First-principles data

When rhombohedral barium titanate (-2.4% uniaxial strain along [1-100]) is calculated with GLLB-SC, the calculated direct gap Eg,dir is 4.879 eV. In the lab, unstrained BaTiO3 (tetragonal, P4mm) shows a smallest direct gap of 3.13 eV (single crystal, 298 K, from k^2 extrapolation, optical absorption edge).
When tetragonal NaAuSe (P4/nmm, #129) is calculated with mBJ, the calculated direct gap Eg,dir is 0.319 eV.
We ran GGA-PBEsol on trigonal ordered Sc0.25In0.75N (P3m1, #156) (+1.6% biaxial strain in the (0001) plane, other dimensions held) and found that its calculated direct gap Eg,dir is 0.505 eV.
When rhombohedral Ge2SnN4 (R3m, #160) is calculated with GGA-PBE, the calculated direct gap Eg,dir is 0.747 eV.
We ran PBE0@PBE on rhombohedral Y2Se3 (yttrium(III) selenide) (R-3m, #166) and found that its calculated direct gap Eg,dir is 3.744 eV.
We ran GGA-PBE on trigonal ordered Sc0.5Al0.5N (P3m1, #156) (-3% biaxial strain in the (0001) plane) and found that its calculated direct gap Eg,dir is 2.926 eV.
When 2H-aluminum nitride (+1.12% shear strain between [1-100] and [0001]) is calculated with rSCAN, the calculated direct gap Eg,dir is 4.660 eV. Measurements on unstrained AlN (P63mc) find a band gap of 6.3 eV (direct).
When trigonal ordered In0.125Ga0.875Se0.875S0.125 (P3m1, #156) (+0.75% shear strain between [1-100] and [0001]) is calculated with HSE06@PBE, the calculated direct gap Eg,dir is 1.611 eV.
When monoclinic Li6NbAsO8 (P2, #3) (+1% uniaxial strain along [010]) is calculated with PBE0@PBE, the calculated direct gap Eg,dir is 6.069 eV.
We ran PBE0@PBE on rhombohedral germanium telluride (+1.5% uniaxial strain along [11-20], other dimensions held) and found that its calculated direct gap Eg,dir is 1.292 eV.
When tetragonal SrO2 (strontium peroxide) (I4/mmm, #139) (on the lattice of BaO2) is calculated with HSE06@PBE, the calculated direct gap Eg,dir is 4.628 eV.
When trigonal HfO2 (hafnium oxide) (P3_121, #152) (+4.5% shear strain between [11-20] and [1-100]) is calculated with GGA-PBEsol, the calculated direct gap Eg,dir is 4.607 eV. When unstrained HfO2 (monoclinic, P21/c) is measured, the smallest direct gap is 5.61 eV (powder, 300 K, diffuse reflectance).
We ran GGA-PBEsol on monoclinic ordered RbO3I0.5Br0.5 (Cm, #8) (remark: doubtful) and found that its calculated direct gap Eg,dir is 2.740 eV.
We ran GW (G₀W₀@PBEsol) on tetragonal ordered GaP0.75As0.25 (P-4m2, #115) (-0.8% biaxial strain in the (001) plane) and found that its calculated direct gap Eg,dir is 1.905 eV.
We ran LAK on trigonal PbZnSe2 (P3m1, #156) (at 2 GPa) and found that its calculated direct gap Eg,dir is 1.756 eV.
When tetragonal Sr2TiN2Br2 (I4/mmm, #139) (+1.6% uniaxial strain along [001]) is calculated with GGA-PBE, the calculated direct gap Eg,dir is 0.446 eV.
We ran HSE03 on tetragonal ordered Ti0.5Zr0.5O2 (P-4m2, #115) and found that its calculated direct gap Eg,dir is 3.580 eV. Experimentally, Ti0.5Zr0.5O2 (alloy, Pbcn) has a band gap of 3.65 eV (diffuse reflectance at room temperature).
We ran PBE+D3(BJ) on W3MoS3Se5 (P3m1) and found that its calculated direct gap Eg,dir is 0.993 eV.
We ran HSE06@PBE on GaAl2B3N6 (Amm2) and found that its calculated direct gap Eg,dir is 4.561 eV.
When a nanosheet of CaPb3I8 (+0.75% biaxial strain in its plane) is calculated with GGA-PBE, the calculated direct gap Eg,dir is 3.086 eV.
When InGaAs2 (P3m1) is calculated with HSE, the calculated direct gap Eg,dir is 0.197 eV. In the lab, Ga0.5In0.5As (alloy, F-43m) shows a band gap of 0.75 eV.
We ran rev-vdW-DF2 on HfSnS3Se (P3m1) and found that its calculated direct gap Eg,dir is 1.385 eV.
We ran RPBE on monoclinic HfPtSe4 (P2/m, #10) (+2% biaxial strain in the (100) plane) (remark: doubtful: the gap is so narrow that the bands may be crossed or inverted) and found that its calculated direct gap Eg,dir is 0.595 eV.
When trigonal MgZn2O3 (P3m1, #156) is calculated with GW (G₀W₀@PBE), the calculated direct gap Eg,dir is 2.939 eV. Experiment gives MgZn2O3 (alloy, P63mc) a band gap of 3.99 eV (film, optical transmission).